With DFT-PBEsol, we obtain for Al5AsSb4 (R3m) an elastic stiffness coefficient c$_{13}$ of 30.97 GPa, an elastic stiffness coefficient c$_{33}$ of 109.0 GPa, an elastic stiffness coefficient c$_{44}$ of 26.55 GPa, a Hill-averaged Poisson ratio of 0.273, an estimated Vickers hardness (empirical correlation) of 4.538 GPa and a v$_{L}$ (polycrystal) of 4.829 km s⁻¹. With DFT-PBEsol, we obtain for BBiCa$_{3}$O$_{3}$ (P6$_{3}$/mmc) an elastic stiffness coefficient c$_{13}$ of 27.07 GPa, an elastic stiffness coefficient c$_{33}$ of 99.22 GPa, an elastic stiffness coefficient c$_{44}$ of 34.36 GPa, a Hill-averaged Poisson ratio of 0.228, a v$_{L}$ (polycrystal) of 5.172 km s⁻¹ and a transverse wave speed c$_{T}$ in a polycrystalline solid of 3.071 km s⁻¹. With hybrid DFT (HSE06), we obtain for ordered PtS$_{1.75}$Te$_{0.25}$ (R3m) an elastic stiffness coefficient c$_{13}$ of 35.47 GPa, an elastic stiffness coefficient c$_{33}$ of 114.3 GPa, an elastic stiffness coefficient c$_{44}$ of 29.30 GPa, a Hill-averaged Poisson ratio of 0.281, a v$_{L}$ (polycrystal) of 3.707 km s⁻¹ and a transverse wave speed c$_{T}$ in a polycrystalline solid of 2.045 km s⁻¹. With DFT-PBEsol, we obtain for ordered Na$_{0.5}$Li$_{0.5}$VS$_{2}$ (P$\bar{3}$m1) an elastic stiffness coefficient c$_{13}$ of 39.22 GPa, an elastic stiffness coefficient c$_{33}$ of 152.7 GPa, an elastic stiffness coefficient c$_{44}$ of 50.61 GPa, a Hill-averaged Poisson ratio of 0.221, a v$_{L}$ (polycrystal) of 6.747 km s⁻¹ and a transverse wave speed c$_{T}$ in a polycrystalline solid of 4.039 km s⁻¹. With DFT-PBEsol, we obtain for ZnGa$_{2}$SnN$_{4}$ (zinc gallium tin nitride) (I$\bar{4}$2m) an elastic stiffness coefficient c$_{13}$ of 135.9 GPa, an elastic stiffness coefficient c$_{33}$ of 241.3 GPa, an elastic stiffness coefficient c$_{44}$ of 121.4 GPa, a Hill-averaged Poisson ratio of 0.286, a v$_{L}$ (polycrystal) of 6.606 km s⁻¹ and a transverse wave speed c$_{T}$ in a polycrystalline solid of 3.615 km s⁻¹. With DFT-PBEsol, we obtain for RbScO$_{2}$ (rubidium scandium oxide) (P4/nmm) an elastic stiffness coefficient c$_{13}$ of 42.83 GPa, an elastic stiffness coefficient c$_{33}$ of 73.47 GPa, an elastic stiffness coefficient c$_{44}$ of 22.03 GPa, a Hill-averaged Poisson ratio of 0.307, a v$_{L}$ (polycrystal) of 5.104 km s⁻¹ and a transverse wave speed c$_{T}$ in a polycrystalline solid of 2.694 km s⁻¹. Calculations on Nb2Tl (I4/mmm) with hybrid DFT (HSE06) yield an elastic stiffness coefficient c$_{13}$ of 94.53 GPa, an elastic stiffness coefficient c$_{33}$ of 200.0 GPa, an elastic stiffness coefficient c$_{44}$ of 99.54 GPa, a Hill-averaged Poisson ratio of 0.265, a v$_{L}$ (polycrystal) of 4.776 km s⁻¹ and a transverse wave speed c$_{T}$ in a polycrystalline solid of 2.700 km s⁻¹. With DFT-PBEsol, we obtain for the Mo-Ru compound Mo$_{3}$Ru (P4/mmm) an elastic stiffness coefficient c$_{13}$ of 222.9 GPa, an elastic stiffness coefficient c$_{33}$ of 399.9 GPa, an elastic stiffness coefficient c$_{44}$ of 111.9 GPa, a Hill-averaged Poisson ratio of 0.338, a v$_{L}$ (polycrystal) of 6.281 km s⁻¹ and a transverse wave speed c$_{T}$ in a polycrystalline solid of 3.110 km s⁻¹. With DFT (r2SCAN), we obtain for the Mg-Ce-Sn compound MgCeSn (I4/mmm) an elastic stiffness coefficient c$_{13}$ of 19.85 GPa, an elastic stiffness coefficient c$_{33}$ of 116.0 GPa, an elastic stiffness coefficient c$_{44}$ of 28.46 GPa, a largest atomic spin magnetic moment of 0.973 μB, a Hill-averaged Poisson ratio of 0.210 and a v$_{L}$ (polycrystal) of 4.267 km s⁻¹. Experimentally, MgCeSn (Pnma) has an ordered moment of 1.45 μB (for Ce, 2 K, neutron powder diffraction). Calculations on AsO$_{6}$SbSn (P312) with DFT-PBEsol yield an elastic stiffness coefficient c$_{13}$ of 63.79 GPa, an elastic stiffness coefficient c$_{33}$ of 117.3 GPa, an elastic stiffness coefficient c$_{44}$ of 37.24 GPa, a Hill-averaged Poisson ratio of 0.315, a v$_{L}$ (polycrystal) of 5.538 km s⁻¹ and a transverse wave speed c$_{T}$ in a polycrystalline solid of 2.879 km s⁻¹. Calculations on Li$_{2}$MgSe$_{4}$Si (I$\bar{4}$2m) with DFT-PBEsol yield an elastic stiffness coefficient c$_{13}$ of 29.06 GPa, an elastic stiffness coefficient c$_{33}$ of 44.05 GPa, an elastic stiffness coefficient c$_{44}$ of 16.68 GPa, a Hill-averaged Poisson ratio of 0.330, a v$_{L}$ (polycrystal) of 4.070 km s⁻¹ and a transverse wave speed c$_{T}$ in a polycrystalline solid of 2.052 km s⁻¹. Calculations on Pb$_{4}$CdS$_{5}$ (lead cadmium sulfide) (I4/m) with DFT-PBEsol yield an elastic stiffness coefficient c$_{13}$ of 19.69 GPa, an elastic stiffness coefficient c$_{33}$ of 137.8 GPa, an elastic stiffness coefficient c$_{44}$ of 17.25 GPa, a Hill-averaged Poisson ratio of 0.299, a v$_{L}$ (polycrystal) of 3.619 km s⁻¹ and a transverse wave speed c$_{T}$ in a polycrystalline solid of 1.938 km s⁻¹. Calculations on Li2TlSbBr6 (R-3) with DFT-PBEsol yield an elastic stiffness coefficient c$_{13}$ of 8.54 GPa, an elastic stiffness coefficient c$_{33}$ of 21.36 GPa, an elastic stiffness coefficient c$_{44}$ of 6.49 GPa, a Hill-averaged Poisson ratio of 0.276, a v$_{L}$ (polycrystal) of 2.431 km s⁻¹ and a transverse wave speed c$_{T}$ in a polycrystalline solid of 1.352 km s⁻¹. Calculations on As$_{2}$CsMg$_{4}$P (P4/mmm) with optPBE-vdW yield an elastic stiffness coefficient c$_{13}$ of 11.28 GPa, an elastic stiffness coefficient c$_{33}$ of 43.42 GPa, an elastic stiffness coefficient c$_{44}$ of 12.48 GPa, a Hill-averaged Poisson ratio of 0.220, a v$_{L}$ (polycrystal) of 4.224 km s⁻¹ and a transverse wave speed c$_{T}$ in a polycrystalline solid of 2.531 km s⁻¹. Calculations on K$_{2}$MgSnTe$_{4}$ (potassium magnesium tin telluride) (I$\bar{4}$2m) with DFT-PBEsol yield an elastic stiffness coefficient c$_{13}$ of 8.90 GPa, an elastic stiffness coefficient c$_{33}$ of 50.75 GPa, an elastic stiffness coefficient c$_{44}$ of 9.87 GPa, a Hill-averaged Poisson ratio of 0.252, a v$_{L}$ (polycrystal) of 2.729 km s⁻¹ and a transverse wave speed c$_{T}$ in a polycrystalline solid of 1.570 km s⁻¹. With DFT-PBEsol, we obtain for BaPdSi$_{2}$ (barium palladium silicide) (R$\bar{3}$m) an elastic stiffness coefficient c$_{13}$ of 41.94 GPa, an elastic stiffness coefficient c$_{33}$ of 105.2 GPa, an elastic stiffness coefficient c$_{44}$ of 44.46 GPa, a free-carrier plasma energy averaged over all directions of 4.133 eV, an intraband plasma energy for polarisation parallel to the basal plane of 4.646 eV and an ω$_{p}$ ∥ c of 2.841 eV. With rVV10, we obtain for PtSTe$_{3}$V (P3m1) an elastic stiffness coefficient c$_{13}$ of 29.91 GPa, an elastic stiffness coefficient c$_{33}$ of 45.63 GPa, an elastic stiffness coefficient c$_{44}$ of 15.97 GPa, a largest atomic spin magnetic moment of 1.677 μB and a Hill-averaged Poisson ratio of 0.323. With hybrid DFT (HSE06), we obtain for the Ti-Re-Au compound Ti$_{3}$ReAu$_{2}$ (P4/mmm) an elastic stiffness coefficient c$_{13}$ of 104.8 GPa, an elastic stiffness coefficient c$_{33}$ of 195.7 GPa, an elastic stiffness coefficient c$_{44}$ of 83.02 GPa, a largest atomic spin magnetic moment of 0.880 μB, a Hill-averaged Poisson ratio of 0.301 and a v$_{L}$ (polycrystal) of 4.519 km s⁻¹. Calculations on ordered HgSi$_{0.5}$Ge$_{0.5}$P$_{2}$ (I$\bar{4}$) with DFT-PBEsol yield an elastic stiffness coefficient c$_{13}$ of 62.78 GPa, an elastic stiffness coefficient c$_{33}$ of 110.0 GPa, an elastic stiffness coefficient c$_{44}$ of 53.85 GPa, a Hill-averaged Poisson ratio of 0.282, a v$_{L}$ (polycrystal) of 4.707 km s⁻¹ and a transverse wave speed c$_{T}$ in a polycrystalline solid of 2.595 km s⁻¹. Calculations on the Mg-Au-Zn compound MgAuZn$_{2}$ (I4/mmm) with hybrid DFT (HSE06) yield an elastic stiffness coefficient c$_{13}$ of 75.04 GPa, an elastic stiffness coefficient c$_{33}$ of 101.8 GPa, an elastic stiffness coefficient c$_{44}$ of 58.44 GPa, a Hill-averaged Poisson ratio of 0.321, a v$_{L}$ (polycrystal) of 3.814 km s⁻¹ and a transverse wave speed c$_{T}$ in a polycrystalline solid of 1.957 km s⁻¹. With DFT-PBEsol, we obtain for ordered Mg$_{0.4}$Zn$_{0.6}$S$_{0.8}$Se$_{0.2}$ (R3m) an elastic stiffness coefficient c$_{13}$ of 42.07 GPa, an elastic stiffness coefficient c$_{33}$ of 117.9 GPa, an elastic stiffness coefficient c$_{44}$ of 18.49 GPa, a Hill-averaged Poisson ratio of 0.338, a v$_{L}$ (polycrystal) of 5.259 km s⁻¹ and a transverse wave speed c$_{T}$ in a polycrystalline solid of 2.604 km s⁻¹. Calculations on AsCdGaS (R3m) with DFT-PBEsol yield an elastic stiffness coefficient c$_{13}$ of 38.89 GPa, an elastic stiffness coefficient c$_{33}$ of 126.7 GPa, an elastic stiffness coefficient c$_{44}$ of 24.79 GPa, a Hill-averaged Poisson ratio of 0.302, a v$_{L}$ (polycrystal) of 4.522 km s⁻¹ and a transverse wave speed c$_{T}$ in a polycrystalline solid of 2.406 km s⁻¹. Calculations on MgPbSe$_{2}$ (magnesium lead selenide) (P$\bar{3}$m1) with optB88-vdW yield an elastic stiffness coefficient c$_{13}$ of 31.46 GPa, an elastic stiffness coefficient c$_{33}$ of 108.3 GPa, an elastic stiffness coefficient c$_{44}$ of 31.37 GPa, a Hill-averaged Poisson ratio of 0.281, a v$_{L}$ (polycrystal) of 3.763 km s⁻¹ and a transverse wave speed c$_{T}$ in a polycrystalline solid of 2.077 km s⁻¹. Calculations on the Pt-Cd-In compound PtCd$_{2}$In (P4/mmm) with DFT-PBEsol yield an elastic stiffness coefficient c$_{13}$ of 89.12 GPa, an elastic stiffness coefficient c$_{33}$ of 141.3 GPa, an elastic stiffness coefficient c$_{44}$ of 19.13 GPa, a free-carrier plasma energy averaged over all directions of 7.664 eV, an intraband plasma energy for polarisation parallel to the basal plane of 7.771 eV and an ω$_{p}$ ∥ c of 7.446 eV.